Crystal, Symmetry, System, experiment, Theory, Remark, Result
IrNi6Ag5, Immm, -, -, PET-OMat-S (machine-learned potential), -, enthalpy of formation 0.3 eV per atom
In-Sn compound InSn5, -, "thin (010)-oriented layer, t_film ≈ 14 Å, surface ∥ parent {110}_tet, Pb replacing the outermost Sn", -, MVS, -, vacuum work function 3.7 eV
NaLi2AgIn2Ga2S8, "C2, No. 5", -, -, mTASK, doubtful, harmonic mean of the directional hole effective masses 0.862 m0
BiRu2AlO6, R3, -, -, AM05, doubtful: the smearing may have much effect on the result, N(E) within ~0.4 eV of EF 0.655 states/eV per atom; DOS spin polarization near EF -21.86 %; maximum site-projected spin moment 0.563 μ_B
LaCr2Si2C, P4/mmm, "neutral Si-on-Cr antisite, 24-atom cell", -, HSE06, -, DOS spin polarization near EF 17.72 %; total magnetization of the cell 13.04 μ_B; maximum site-projected spin moment 2.063 μ_B
TiCo4Al5, P4/mmm, "Ga substituting for Co (site 2 of 2), 1 in 16", -, PBEsol, -, N(E) within ~0.4 eV of EF 0.596 states/eV per atom
Mg-Y-Ag compound Mg6YAg4, "P-6m2, No. 187", "substitutional lithium impurity at the magnesium site (13-fold site), on 1 of 18 sublattice sites", -, PBEsol, -, substitution energy 0.1 eV
Mg-La-Zn compound Mg8LaZn4, "I4/mmm, No. 139", "substitutional aluminum impurity at the zinc site (site 1 of 2), on 1 of 16 sublattice sites", -, SevenNet-0 (machine-learned potential), -, substitution energy 0.1 eV
Sn2SiSe2S2, "Cm, No. 8", -, -, PBEsol, doubtful: the cell and its end members may not have kept one structure, "energy of mixing ΔE_mix (reference states: Sn2SiSe4 and Sn2SiS4, both in space group Cm) -10.83 meV/atom"
ordered Si0.5Ge0.5, "C2/m, No. 12", -, "Si0.5Ge0.5 (alloy, amorphous): optical gap 1.45 eV (film, hydrogenated a-Si,Ge:H, about 50 at.% Ge, glow discharge, Tauc plot)", HSE06@PBE, -, calculated energy gap 1.0 eV
IrSbP, "P21/c, No. 14", "(010) surface, thickness t = 12.3 Å", -, HSE06, -, calculated energy gap 0.5 eV
titanium cobalt germanide Ti4Co7Ge6, "Im-3m, No. 229", "substitutional tantalum impurity at the titanium site, on 1 of 8 sublattice sites", -, PBEsol, -, substitution energy 1.0 eV
copper gallium telluride CuGa2Te4, "I-42m, No. 121", -, -, HISS, -, calculated energy gap 0.0 eV
PdSe2 (palladium diselenide), "P21/c, No. 14", "substitutional tellurium impurity at the selenium site, 6.25% Te-doped", "undoped PdSe2 (layered pentagonal, Pbca): band gap 0.5 eV (optical transmission and reflection)", DD-RSH-CAM, -, calculated largest eigenvalue gap in the neighborhood of the Fermi level 1.071 eV; calculated occupied-unoccupied gap 1.071 eV
MgGa5, R32, "neutral Mg vacancy, 24-atom cell", -, PBEsol, -, N(E) within ~0.4 eV of EF 0.377 states/eV per atom
BaY2O4 (barium yttrium oxide), "Fd-3m, No. 227", "neutral barium monovacancy, 28-atom simulation cell", -, PBEsol, -, total magnetization of the cell 2 μ_B; maximum site-projected spin moment 0.380 μ_B